Sr3Tl2Br2 in I4/mmm
functional: r²SCAN+rVV10
volume: 31 Å³/atom

half-Heusler HfIrSb in F-43m
functional: HSE
calculated least direct gap: 1.66 eV

NaLi2As in P6_3/mmc, hexagonal
functional: r²SCAN
density: 2.40 g/cm³
energy above competing phases: 90 meV/atom
cohesive energy: 2.42 eV/atom

ScMn2 in Cmcm, orthorhombic
functional: r²SCAN
formation energy: -0.1 eV/atom

TiNF in I41md
functional: HSE
calculated least direct gap: 3.33 eV

Sr3Tl2I2 in I4/mmm, tetragonal
functional: r²SCAN+rVV10
density: 6.21 g/cm³
cohesive energy: 2.99 eV/atom
states at Fermi level: 0.329 per eV per atom

Ag2AlBSe4 in I-4, tetragonal
functional: r²SCAN+rVV10
lowest optical vibration at Γ: 20 cm⁻¹
highest vibration at Γ, with the longitudinal shift: 562 cm⁻¹

Ca2PdSiI in R3m, wavelength: 633, thickness: 10
functional: r²SCAN
chroma C*: 7
share of sunlight that a flat surface absorbs: 56 %
transmittance of daylight through a film 10 nm thick: 61 %
width of the hyperbolic range of photon energy: 0.55 eV
contrast of the reflectance between polarisations at 633 nm: 5 points

YbNiZnSi2 in I-4m2, tetragonal
functional: r²SCAN
net magnetic moment: 0.0 μB/atom

Tl2Se3 (thallium(III) selenide) in C2/c, monoclinic
functional: r²SCAN+rVV10
density: 7.78 g/cm³
energy above competing phases: 36 meV/atom
cohesive energy: 2.82 eV/atom

LuCuSn in P6_3mc, hexagonal
functional: r²SCAN
formation energy: -0.6 eV/atom

Zr3InB in Pm-3m, cubic
functional: r²SCAN
formation energy: -0.5 eV/atom

BaSi3 in P6_3/mmc, hexagonal
functional: GGA-PBE
density: 3.94 g/cm³
energy above competing phases: 59 meV/atom
cohesive energy: 4.11 eV/atom
states at Fermi level: 0.37 per eV per atom

W2Sb3O9(BO3) in P1, triclinic
functional: r²SCAN
density: 5.65 g/cm³
energy above competing phases: 52 meV/atom
cohesive energy: 5.48 eV/atom

orthorhombic magnesium germanium nitride in Pna2_1, orthorhombic
functional: DD-r²SCANH with spin-orbit coupling
calculated band gap: 4.9 eV
measured: MgGeN2 (Pna21): band gap 4.28 eV (film, optical transmittance)

CsRbPd2Te4 in C222_1, orthorhombic, temperature: 300
functional: Boltzmann equation in r²SCAN+rVV10
mean lattice thermal conductivity at 300 K by the Boltzmann equation in r2SCAN: 0.28 W/(m K)
lattice thermal conductivity in its worst direction at 300 K by the Boltzmann equation in r2SCAN: 0.20 W/(m K)
ratio of the best direction's lattice thermal conductivity to the worst's at 300 K by the Boltzmann equation in r2SCAN: 1.63
mean width of the phonons, as a share of their frequency, in r2SCAN with dispersion forces at 300 K: 5.0 %
share of the lattice thermal conductivity that is tunnelling between modes in r2SCAN with dispersion forces at 300 K: 41 %

CsRhPt3P2 in P4/nmm, tetragonal
functional: r²SCAN
net magnetic moment: 0.0 μB/atom

NbIrB3 in Cmcm, orthorhombic
functional: r²SCAN, from the optical spectrum
plasma energy of the free electrons: 4.49 eV

RbSnSiH in P3m1, trigonal
functional: HSE
volume: 26 Å³/atom

CaSnO3 in R3c
functional: DD-r²SCANH with spin-orbit coupling
excess of the least direct gap over the band gap by DD-r2SCANH: 0.16 eV

GaONCl4 in P1, triclinic
functional: r²SCAN+D4
formation energy: -0.8 eV/atom

Li2PtP in R3m, rhombohedral
functional: r²SCAN
width of the hyperbolic range of photon energy: 0.81 eV
chroma C*: 14
lightness L*: 75
redness a*: 3
yellowness b*: 13
least plasma energy over polarisations: 1.37 eV

CsLi3S2 in C2/m
functional: HSE
calculated band gap: 4.3 eV

scheelite erbium orthovanadate
functional: r²SCAN
density: 6.80 g/cm³
energy above competing phases: 23 meV/atom

LiReO4 (lithium perrhenate) in P2/c, monoclinic
functional: r²SCAN
calculated least direct gap: 2.92 eV

TlInCl2 in R-3m, rhombohedral
functional: r²SCAN+rVV10
net magnetic moment: 0.0 μB/atom

RaHfSeS2 in Ima2, orthorhombic
functional: r²SCAN, of the electrons alone, at long wavelengths
birefringence: 0.027
refractive index: 2.897

NaZn4P3 in R-3m
functional: rev-vdW-DF2
density: 4.22 g/cm³
energy above competing phases: -11 meV/atom

BiBeF5 in P1
functional: r²SCAN+rVV10
remark: without LO-TO splitting
highest zone-center phonon frequency: 834 cm-1

SnO (tin monoxide) in P2_1/c, monoclinic
functional: r²SCAN
formation energy: -1.4 eV/atom
measured: SnO (tetragonal, P4/nmm): formation enthalpy -286 kJ/mol, or -1.48 eV/atom

MgZnPtO4 in Imma, orthorhombic, temperature: 300
functional: Boltzmann equation in PET-MAD, on a structure that the potential relaxed and DFT didn't
share of the lattice thermal conductivity that is tunnelling between modes at 300 K by the Boltzmann equation in a learned potential: 2 %
share of the heat-carrying phonons' scattering that is by four-phonon collisions at 300 K by the Boltzmann equation in a learned potential: 6 %
free path beyond which half of the heat is carried at 300 K by the Boltzmann equation in a learned potential: 139.7 nm

PbMnTeI2 in P3m1, trigonal
functional: r²SCAN+rVV10
largest atomic moment: 4.53 μB
magnetisation: 0.00 T
lead of parallel spins over the best other order: -1 meV per magnetic atom